Calculated properties

formula, space group, method, remark, longitudinal sound speed [km s⁻¹], vT [km s⁻¹], TD [K], experiment
gamma-Si3N4, -, MS2, -, 13.0, 8.16, 1311, "longitudinal speed of sound 12.55 km/s (cubic spinel (gamma), ceramic, Brillouin scattering), transverse speed of sound 7.84 km/s (cubic spinel (gamma), ceramic, Brillouin scattering); Si3N4 (amorphous): Debye temperature 985 K"
gray antimony (Sb), -, optB88-vdW, -, 3.27, 1.95, 192, "longitudinal speed of sound 3140 m/s, or 3.14 km/s (α-As type), transverse speed of sound 1800 m/s (295 K), Debye temperature 211 K (low-temperature value)"
Ni2NbSn, "Fm-3m, cubic", PBEsol, -, 5.09, 2.06, 273, Debye temperature 206 K (Heusler)
rhombohedral Sb2Te3, R-3m, PBEsol, -, 3.26, 1.92, 193, "longitudinal speed of sound 2900 m/s (bulk reference value), transverse speed of sound 1.75 km/s (polycrystal, 300 K, resonant ultrasound), Debye temperature 160 K"
body-centered cubic Mo, -, PBE+D3, -, 6.59, 3.53, 471, "longitudinal speed of sound 6.44 km/s (polycrystal), transverse speed of sound 3.35 km/s (polycrystal, 295 K), Debye temperature 375 K (average value)"
B6P, R-3m, vdW-DF-cx, -, 13.2, 8.50, 1347, "Debye temperature 1160 K (boron carbide type, from elastic constants, sound velocities)"
CrP4, "C2/c, monoclinic", r²SCAN+rVV10, -, 7.33, 4.58, 578, -
211 MAX phase Nb2AlC, -, r²SCAN+D3, -, 7.41, 4.36, 590, "longitudinal speed of sound 7165 m/s (211 MAX phase), transverse speed of sound 4306 m/s, or 4.306 km/s (211 MAX phase), Debye temperature 577 K (211 MAX phase, from elastic constants)"
CoPS3, "C2/m, monoclinic", optB88-vdW, -, 4.62, 2.56, 274, -
skutterudite IrSb3, -, PBE+D3, -, 4.55, 2.61, 294, "longitudinal speed of sound 4675 m/s, or 4.675 km/s (skutterudite, 298 K, ultrasonic), transverse speed of sound 2717 m/s (skutterudite, 298 K, ultrasonic), Debye temperature 303 K (skutterudite)"
Sr, "Fm-3m, cubic", rVV10, -, 2.86, 1.61, 132, "longitudinal speed of sound 2780 m/s (293 K), transverse speed of sound 1520 m/s, Debye temperature 147 K (low temperature)"
cubic Nb3Sn, -, vdW-DF-cx, -, 5.00, 2.01, 257, "Debye temperature 228 K (0 K, calorimetric, sintered at 1700 C)"
L12 TiRh3, -, BEEF-vdW, -, 6.11, 3.48, 469, Debye temperature 526 K (calorimetric)
Th3P4-type La3Te4, -, revPBE, -, 3.36, 1.74, 180, "Debye temperature 205 K (calorimetric, low-temperature heat capacity)"
matlockite-type BaClF, "P4/nmm, tetragonal", AM05, -, 3.85, 2.03, 237, -
berthierite (FeSb2S4), Pnma, r²SCAN+D4, -, 3.91, 2.29, 266, "Debye temperature 247 K (orthorhombic berthierite, ceramic, calorimetric, heat capacity below 6 K)"
spinel CdCr2Se4, "Fd-3m, cubic", revPBE+D3, D3 may have made this false, 4.27, 1.94, 231, "Debye temperature 360 K (spinel, 90 K)"
CsCl-type TiFe, -, PBE, -, 6.98, 3.84, 539, "Debye temperature 529 K (CsCl type, Mossbauer lattice temperature from 78-295 K slope, bare Fe atom mass assumed, 57Fe Mossbauer recoil-free fraction)"
chalcopyrite ZnGeAs2, -, RPBE, -, 4.53, 2.69, 304, "transverse speed of sound 2.73 km/s, Debye temperature 263 K (from elastic constants)"
La3Se4, "I-43d, cubic", revPBE+D3, -, 4.14, 2.22, 251, Debye temperature 195 K (calorimetric)
rock-salt ZrC, Fm-3m, MS2, -, 8.39, 5.13, 718, "longitudinal speed of sound 8.24 km/s (298 K), Debye temperature 617 K (NaCl type, 298 K, diffraction, X-ray Debye-Waller factors)"
hcp Hf, -, optB88-vdW, -, 3.70, 2.00, 236, "longitudinal speed of sound 3840 m/s (polycrystal), transverse speed of sound 2000 m/s, or 2 km/s (hcp), Debye temperature 256 K (hcp)"
CsCl-type CsBr, Pm-3m, PBE, -, 2.24, 1.25, 117, "longitudinal speed of sound 2.478 km/s (CsCl type, single crystal, 298 K, Hill average of single-crystal constants, ultrasonic pulse), transverse speed of sound 1.408 km/s (CsCl type, single crystal, 298 K, Hill average of single-crystal constants, ultrasonic pulse), Debye temperature 151 K"
corundum-type Ti2O3, -, MS2, -, 8.75, 4.52, 691, "longitudinal speed of sound 8.523 km/s (α-Al2O3 type, 300 K, Hill average of single-crystal constants, ultrasonic pulse), transverse speed of sound 4.529 km/s (α-Al2O3 type, 300 K, Hill average of single-crystal constants, ultrasonic pulse), Debye temperature 689.6 K (α-Al2O3 type (trigonal), single crystal, 300 K, from elastic constants, from Hill average moduli, ultrasonic pulse)"
orthorhombic ZnSb, "Pbca, orthorhombic", BLYP, -, 3.43, 2.04, 222, "longitudinal speed of sound 4.088 km/s (polycrystal, 295 K, ultrasonic pulse-echo), transverse speed of sound 2.25 km/s (at room temperature, from ultrasonic elastic constants), Debye temperature 225 K (orthorhombic, 80 K)"
FeGa3, "P42/mnm, tetragonal", LDA, -, 5.61, 3.25, 433, "Debye temperature 382 K (single crystal, calorimetric, T^3 term of heat capacity below 3 K)"
Fe2Ge3, "P-4c2, tetragonal", LDA, -, 6.04, 3.37, 475, -
Ti2GeC MAX phase, -, LAK, -, 7.56, 4.57, 631, "Debye temperature 728 K (211 MAX phase, from elastic constants)"
Yb, Fm-3m, r²SCAN+D4, -, 2.11, 1.18, 106, "Yb (fcc, Fm-3m): longitudinal speed of sound 1820 m/s, or 1.82 km/s; Yb (phase not stated): Debye temperature 118 K (low-temperature value)"
LiTi2O4 spinel, -, MS2, -, 7.83, 4.27, 646, "Debye temperature 685 K (spinel, 10 K, calorimetric, specific heat T^3 term)"
chalcopyrite CdSnP2, I-42d, AM05, -, 4.64, 2.53, 284, Debye temperature 264 K (chalcopyrite)
LuCoC2, "Amm2, orthorhombic", revPBE, -, 5.66, 3.23, 465, "Debye temperature 444 K (orthorhombic CeNiC2-type, calorimetric, low temperature specific heat)"